According to GGA-PBE, palladium dioxide (No. 141) has a density of states N(E) averaged over approximately EF ± 0.2 eV of 0.558 states/eV per atom and a relative energy (rutile phase = 0) of 122.6 meV per atom.

According to GGA-PBE, HfZrSnTe6 (No. 156) has a density of states N(E) averaged over approximately EF ± 0.2 eV of 0.334 states/eV per atom.

According to GGA-PBE, FeSi-type PtAl (remark: doubtful) has a density of states N(E) averaged over approximately EF ± 0.2 eV of 0.173 states/eV per atom.

At the GGA-PBEsol level, PtAu4 (Immm) shows a density of states N(E) averaged over approximately EF ± 0.2 eV of 0.362 states/eV per atom.

According to GGA-PBE, BaYAs (No. 139) (ε_biax = +2% in the (110) plane) has a density of states N(E) averaged over approximately EF ± 0.2 eV of 1.055 states/eV per atom, an energy relative to the unstrained structure of 8.247 meV per atom and an average in-plane stress (σxx + σyy)/2 (tensile > 0) of 2.214 GPa.

According to r2SCAN+SOC, Li2PdIn (F-43m) (at 5 GPa) has a density of states N(E) averaged over approximately EF ± 0.2 eV of 0.332 states/eV per atom and a mean Fermi speed of 9.696 10⁵ m/s.

According to GGA-PBE, HfTi2N3 (No. 139) (ε_biax = +0.75% in the (001) plane) has a density of states N(E) averaged over approximately EF ± 0.2 eV of 0.391 states/eV per atom, an energy relative to the unstrained structure of 2.229 meV per atom and an average in-plane stress (σxx + σyy)/2 (tensile > 0) of 4.616 GPa.

At the GGA-PBE level, cubic magnesium stannide (P = 2 GPa) shows a density of states N(E) averaged over approximately EF ± 0.2 eV of 0.077 states/eV per atom.

According to GGA-PBEsol, rock-salt scandium monosulfide ((110)-plane biaxial strain: +1.5%, cell clamped out of plane) has a density of states N(E) averaged over approximately EF ± 0.2 eV of 0.529 states/eV per atom, a mean Fermi speed of 7.229 10⁵ m/s, an energy relative to the unstrained structure of 5.549 meV per atom and an average in-plane stress (σxx + σyy)/2 (tensile > 0) of 3.549 GPa.

According to GGA-PBE, cobalt monogermanide (No. 221) has a density of states N(E) averaged over approximately EF ± 0.2 eV of 0.596 states/eV per atom, a mean Fermi speed of 3.999 10⁵ m/s, a spin polarisation in the vicinity of the Fermi level of -33.40 %, a GH of 35.64 GPa, a Young's modulus (Voigt–Reuss–Hill average) of 99.29 GPa and a second-order elastic constant C11 of 218.3 GPa.

According to GGA-PBE, Co3ZnSi5 (No. 156) (ε_biax = +1.2% in the (0001) plane) (remark: doubtful) has a density of states N(E) averaged over approximately EF ± 0.2 eV of 0.510 states/eV per atom and an energy relative to the unstrained structure of 2.856 meV per atom.

At the GGA-PBE level, TiRuNiIr (No. 99) (in the unit cell of TiRuNiAl) shows a density of states N(E) averaged over approximately EF ± 0.2 eV of 0.843 states/eV per atom and a mean Fermi speed of 2.666 10⁵ m/s.

At the GGA-PBEsol level, Fe4RhCo3 (No. 123) shows a density of states N(E) averaged over approximately EF ± 0.2 eV of 0.814 states/eV per atom, a spin polarisation in the vicinity of the Fermi level of -60.97 % and a maximum local spin moment of 2.824 Bohr magnetons.

Measurements on Hf (A3, P63/mmc) find a Young's modulus of 137 GPa. Measurements on Hf (hcp, P63/mmc) find a shear modulus of 54.2 GPa (293 K). At the GGA-PBEsol level, fcc hafnium shows a density of states N(E) averaged over approximately EF ± 0.2 eV of 1.425 states/eV per atom, a mean Fermi speed of 4.784 10⁵ m/s, a GH of 47.50 GPa, a Young's modulus (Voigt–Reuss–Hill average) of 124.5 GPa, a second-order elastic constant C11 of 148.0 GPa and a second-order elastic constant C12 of 90.32 GPa.

According to GGA-PBEsol, a sheet of TaMoSe3Te has a density of states N(E) averaged over approximately EF ± 0.2 eV of 0.675 states/eV per atom.

According to GGA-PBEsol, TiMo2 (No. 69) has a density of states N(E) averaged over approximately EF ± 0.2 eV of 1.035 states/eV per atom and a mean Fermi speed of 4.672 10⁵ m/s.

When NbN (Fm-3m) is measured, the shear modulus is 165 GPa (Voigt average of elastic constants measured by neutron scattering), the Young's modulus is 360 GPa (cubic, 298 K) and the Poisson's ratio is 0.26 (sound velocity). At the GGA-PBE level, NbN (Fm-3m) shows a density of states N(E) averaged over approximately EF ± 0.2 eV of 0.501 states/eV per atom, a mean Fermi speed of 8.147 10⁵ m/s, a GH of 124.3 GPa, a Young's modulus (Voigt–Reuss–Hill average) of 328.9 GPa, an E − E(I41md) of 148.3 meV per atom and a Voigt-Reuss-Hill Poisson ratio ν_VRH of 0.323.

At the GGA-PBEsol level, HfMoN2 (No. 187) shows a density of states N(E) averaged over approximately EF ± 0.2 eV of 0.276 states/eV per atom and a mean Fermi speed of 2.491 10⁵ m/s.

At the GGA-PBEsol level, Li2Sb (P4/nmm) shows a density of states N(E) averaged over approximately EF ± 0.2 eV of 0.254 states/eV per atom.

At the GGA-PBE level, MoGeSi (No. 107) ((110)-plane biaxial strain: +2.4%, cell clamped out of plane) shows a density of states N(E) averaged over approximately EF ± 0.2 eV of 0.164 states/eV per atom and a mean Fermi speed of 4.044 10⁵ m/s.

According to LDA, In2B3P5 (Fmm2) (at 0.5 GPa) has a density of states N(E) averaged over approximately EF ± 0.2 eV of 0.084 states/eV per atom.

At the GGA-PBEsol level, PtPbCSn (P3m1) (on the lattice of GePbCSn) shows a density of states N(E) averaged over approximately EF ± 0.2 eV of 0.551 states/eV per atom.

According to LDA, TiNbVN3 (No. 44) has a density of states N(E) averaged over approximately EF ± 0.2 eV of 0.590 states/eV per atom and a maximum local spin moment of 0.000 Bohr magnetons.

At the GGA-PBEsol level, HfCoNi2Si4 (No. 6) (under uniaxial strain of -2% in the [100] direction) shows a density of states N(E) averaged over approximately EF ± 0.2 eV of 0.503 states/eV per atom, an energy relative to the unstrained structure of 1.687 meV per atom and a σ_uniaxial (tensile > 0) of -1.795 GPa.

At the GGA-PBEsol level, ZrMo3N4 (P-3m1) shows a density of states N(E) averaged over approximately EF ± 0.2 eV of 0.381 states/eV per atom.

According to GGA-PBEsol, WP2 (Cmc21) has a density of states N(E) averaged over approximately EF ± 0.2 eV of 0.182 states/eV per atom and an E − E(C2/m) of -6.56 meV per atom.

In the lab, HfSi2 (Cmcm) shows a melting point of 1543 °C, or 1816 K (incongruent). According to r²SCAN, HfSi2 (Fddd) has a density of states N(E) averaged over approximately EF ± 0.2 eV of 0.286 states/eV per atom and a melting point of 1649 K.

According to GGA-PBE, Sr2MnCoO6 (No. 123) has a density of states N(E) averaged over approximately EF ± 0.2 eV of 0.603 states/eV per atom, a spin polarisation in the vicinity of the Fermi level of 3.39 % and a maximum local spin moment of 2.543 Bohr magnetons.

At the optB88-vdW level, ordered Cd0.5Zn0.5O (No. 141) (remark: doubtful) shows a density of states N(E) averaged over approximately EF ± 0.2 eV of 0.013 states/eV per atom.

According to WC, Au (I4/mmm) has a density of states N(E) averaged over approximately EF ± 0.2 eV of 0.288 states/eV per atom and a mean Fermi speed of 13.71 10⁵ m/s.

According to GGA-PBE, CoNiSi2 (No. 31) (ε_biax = -2% in the (100) plane) has a density of states N(E) averaged over approximately EF ± 0.2 eV of 0.316 states/eV per atom, an energy relative to the unstrained structure of 3.359 meV per atom and an average in-plane stress (σxx + σyy)/2 (tensile > 0) of -1.986 GPa.

According to r²SCAN, SbPbS2 (No. 194) (remark: doubtful) has a density of states N(E) averaged over approximately EF ± 0.2 eV of 0.286 states/eV per atom.